## AuInPdPt (Pmm2, no. 25), biaxial ε∥ = -1%, (001) plane
PBE results
average volume per atom: 17.1 A^3/atom

## CdS (P63mc, no. 186)
PBE results
cell parameter a: 4.197 angstrom
c lattice constant: 13.69 angstrom
mass per unit volume: 4.596 g/cm^3
⟨dNN⟩: 2.568 angstrom
minimum first-shell distance around Cd: 2.567 angstrom
longest center-to-vertex distance in the Cd coordination polyhedron: 2.571 angstrom
measured: CdS (hexagonal, P63mc): density 4.824 g/cm³ (single crystal, 298 K)

## Sc (Fm-3m)
PBE results
electronic density of states near the Fermi level (within about 0.2 eV): 1.973 states/eV per atom
Fermi velocity averaged over the Fermi surface: 2.602 10⁵ m/s
arithmetic mean of the Voigt and Reuss shear moduli: 22.58 GPa
modulus of elasticity (Hill average): 59.06 GPa
elastic stiffness c11: 69.49 GPa
elastic stiffness c12: 42.03 GPa
measured: Sc (P63/mmc): Young's modulus 75.2 GPa (298 K); Sc (α, close-packed hexagonal, P63/mmc): shear modulus 29.1 GPa (300 K)

## Ge2SSe (Pmn21, no. 31)
GLLB-SC results
CBM effective mass: 0.30 m0

## Co2GeSi (P21, no. 4), +2.4% strain applied along the [001] axis
PBEsol results
strain energy: 4.518 meV per atom
uniaxial normal stress (compression negative): 5.162 GPa

## LaSb2Y (P4/mmm, no. 123)
LDA (VWN) results
calculated bandgap energy: 0.00 eV

## S2W, 2D slab, both in-plane lattice constants changed by +2%
GFN1-xTB (tight binding) results
strain energy: 9.964 meV per atom
mean normal membrane stress (tension positive): 2.583 N/m

## AgNaO6Ta2 (R3, no. 146), at a pressure of 2 GPa
r²SCAN results
calculated bandgap energy: 2.29 eV

## Cd7S2Se6Sn (P4mm, no. 99)
rSCAN results
electronic density of states near the Fermi level (within about 0.4 eV): 0.101 states/eV per atom

## ScInN2 (P4/mmm), -3% uniaxial strain along [110]
PBEsol results
strain energy: 10.27 meV per atom
uniaxial normal stress (compression negative): -9.555 GPa

## Co3PdRuSi10 (Imm2, no. 44)
MACE-MPA-0 (machine-learned potential) results
K0: 167 GPa

## CdO3Sn (Cm, no. 8), biaxially strained by +2% in the (100) plane, cell otherwise fixed
HSE06@PBE results
calculated direct band gap: 1.635 eV
measured: unstrained CdO3Sn (Pnma): optical gap 3.0 eV (at an unstated temperature)

## Al3As3GaSb (R3m, no. 160)
PET-MAD-S 1.6+D3(BJ) (machine-learned potential) results
K0: 64 GPa

## TiVO4 (I-4m2), started as Pmn21
r²SCAN results
remark: doubtful: it includes the strain energy of another functional's geometry
enthalpy of formation: -2.92 eV per atom

## SeSn, 2D slab
PBE results
ionization potential (IP): 4.34 eV

## Pb3Se7Zr2 (I4/mmm, no. 139)
r²SCAN results
remark: doubtful: it includes the strain energy of another functional's geometry
enthalpy of formation: -0.85 eV per atom

## I2O5 (P21/c, no. 14), biaxial ε∥ = +1.5%, (010) plane
vdW-DF-C09 results
hole eff. mass (directional harmonic avg.): 4.481 m0

## CuInLi2 (Fm-3m, no. 225)
PBEsol+D3(BJ) results
average volume per atom: 13.6 A^3/atom

## Ir2PtSi4Ti (Pm, no. 6), +1.5% strain applied along the [001] axis
PBEsol results
electronic density of states near the Fermi level (within about 0.2 eV): 0.441 states/eV per atom
strain energy: 1.653 meV per atom
uniaxial normal stress (compression negative): 2.242 GPa

## CrS4V (P-6m2, no. 187), biaxial ε∥ = +1.5%, (0001) plane
PBE+D3(BJ) results
magnetic moment per atom: 0.12 μ_B/atom

## Cu5Ni2 (R-3m, no. 166)
SevenNet-0 (machine-learned potential) results
arithmetic mean of the Voigt and Reuss shear moduli: 41.91 GPa
modulus of elasticity (Hill average): 115.2 GPa
elastic stiffness c11: 218.7 GPa
elastic stiffness c12: 126.6 GPa
elastic stiffness c13: 111.0 GPa
elastic stiffness c33: 239.3 GPa

## Ta (Fm-3m)
EAM (force field) results
average volume per atom: 18.3 A^3/atom
measured: Ta (P-421m): volume 18.34 Å³/atom (diffraction)

## O2V (Pmc21, no. 26), biaxial ε∥ = +4.5%, (001) plane
PET-OMat-S (machine-learned potential) results
remark: not the ground state
strain energy: 36.88 meV per atom
avg. in-plane stress (+ = tension): 11.61 GPa

## HfO10Zr4 (I4/m, no. 87), biaxial ε∥ = -1.5%, (001) plane
PBEsol results
cell parameter a: 7.877 angstrom
c lattice constant: 5.089 angstrom
mass per unit volume: 7.399 g/cm^3
⟨dNN⟩: 2.166 angstrom
minimum first-shell distance around O: 2.161 angstrom
longest center-to-vertex distance in the O coordination polyhedron: 2.179 angstrom

## Au2Li (P-3m1, no. 164), biaxial ε∥ = +1.2%, (0001) plane
LDA results
calculated bandgap energy: 0.00 eV

## Al2AsIn4N4P (Cm, no. 8), +3% strain applied along the [010] axis
r²SCAN results
longest center-to-vertex distance in the As coordination polyhedron: 2.579 angstrom
mean transverse strain ε_trans: -0.902 %

## CaCl2 (Fm-3m)
PBE results
remark: without LO-TO splitting
top zone-centre optical mode: 187 cm⁻¹

## InO6Pb2Sb (P4/mmm, no. 123), lattice parameters set to Pb2GaSbO6 values
HSE06@PBE results
calculated bandgap energy: 2.38 eV

## ScAlN2 (Cm)
SCAN results
CBM effective mass: 1.07 m0

## Co4EuNi6Si2 (P4/nmm, no. 129)
PBE+U results
magnetic moment per atom: 0.04 μ_B/atom

## Ca2TiSnO6 (P4/mmm)
PBE results
lowest zone-center optical phonon frequency (negative if imaginary): -171.1 cm⁻¹

## Li7O6Ta (R3, no. 146), biaxial ε∥ = +1%, (0001) plane
PBEsol results
calculated direct band gap: 4.550 eV